Simulation summary

At the PBE level, MoN2W (P3m1) (4 + 4 superlattice) shows a cell volume per atom of 10.2 Å³/atom. According to MACE-MPA-0 (machine-learned potential), hcp Nb has a cell volume per atom of 18.8 Å³/atom. Experiment gives Nb (Im-3m) a volume of 18.07 Å³/atom (diffraction). According to GFN1-xTB (tight binding), Ge2SiSn (P-4m2) has a cell volume per atom of 25.2 Å³/atom. At the PET-OMat-S (machine-learned potential) level, sinoite (N2OSi2) shows a cell volume per atom of 12.2 Å³/atom. In experiments on it, the volume is 11.76 Å³/atom (diffraction). According to MACE-MPA-0 (machine-learned potential), HfZrN2 (P-6m2) has a cell volume per atom of 12.0 Å³/atom. According to PBEsol, Ba4BiSb (I4mm) (1 + 1 superlattice) has a cell volume per atom of 41.9 Å³/atom. At the PBE level, BiPdPtSn (P3m1) (1 + 1 superlattice) shows a cell volume per atom of 22.1 Å³/atom. At the PET-MAD-S 1.6 (machine-learned potential) level, CWZr (P3m1) shows a cell volume per atom of 14.3 Å³/atom. According to MACE-MPA-0 (machine-learned potential), H4HfTi (P4/nmm) (2 + 2 superlattice) (remark: doubtful: it relaxed to a cell whose proportions differ from the given one's by over 8%) has a cell volume per atom of 8.0 Å³/atom. According to PET-OMat-S (machine-learned potential), AlCuNiTi (P4mm) has a cell volume per atom of 13.3 Å³/atom. According to PBE, AsGa3P2 (P-4m2) has a cell volume per atom of 22.2 Å³/atom. At the PET-OMat-S (machine-learned potential) level, AsMn2P (Pmc2_1) (3 + 3 superlattice) shows a cell volume per atom of 13.1 Å³/atom. According to PET-OMAD-S (machine-learned potential), ZrWGe2Si2 (Amm2) has a cell volume per atom of 15.4 Å³/atom. At the SevenNet-l3i5 (machine-learned potential) level, CoCrNiSb2Ti (R3m) (2 + 2 superlattice) shows a cell volume per atom of 17.1 Å³/atom. According to PBEsol, GePbSiSn (P-4m2) (2 + 2 superlattice) has a cell volume per atom of 29.0 Å³/atom. At the PET-OMat-S (machine-learned potential) level, Al3Ga3As2Sb4 (Pm) (1 + 1 superlattice) shows a cell volume per atom of 28.0 Å³/atom. At the PBEsol level, PbSSeSn (P3m1) (1 + 1 superlattice) shows a cell volume per atom of 26.8 Å³/atom. According to PET-MAD-S 1.6 (machine-learned potential), GeSiSn6 (P-4m2) (2 + 2 superlattice) has a cell volume per atom of 31.8 Å³/atom. At the PBE level, As2CoNi (P-3m1) shows a cell volume per atom of 14.1 Å³/atom. According to GFN1-xTB (tight binding), AlGa4InP6 (P3m1) (2 + 2 superlattice) has a cell volume per atom of 22.7 Å³/atom. According to r2SCAN, CMoNTa2W (Pm) (1 + 1 superlattice) has a cell volume per atom of 13.0 Å³/atom. At the PBEsol level, HfTi (P-6m2) (1 + 1 superlattice) shows a cell volume per atom of 19.2 Å³/atom. According to PBE, AlInB2Sb4 (P-4m2) (2 + 2 superlattice) has a cell volume per atom of 25.2 Å³/atom. According to PBE, alpha-ThSi2-type LaSi2 (I4_1/amd) has a cell volume per atom of 21.7 Å³/atom.